Computed values

[MACE-MPA-0 (machine-learned potential)] B19 TiAu martensite: atomic volume = 17.0 Å3/atom [experimental value: TiAu (Pm-3m): volume 17.23 Å³/atom (diffraction)]